DFT results

According to PBE, fluorite-type AuIn2 ([001] axis strained uniaxially by -0.5%) has a volume of 25 Å³/atom. When unstrained AuIn2 (Fm-3m) is measured, the volume is 22.91 Å³/atom (diffraction).